Simulation summary

Task: estimate the r²SCAN+rVV10 result for FrGdCdSe3 [No. 63].
Answer: atomic volume 32 Å^3/atom

Task: estimate the r²SCAN result for zirconium(IV) oxide [No. 12].
Answer: atomic volume 15 Å^3/atom
Experimentally, ZrO2 (P21/c) has a volume of 11.88 Å³/atom (diffraction).

Q: What does r²SCAN give for Ti4NiRh [No. 123]?
A: The atomic volume is 15 Å^3/atom.

Task: estimate the r²SCAN result for Zr2AsTe [P63/mmc].
Answer: atomic volume 23 Å^3/atom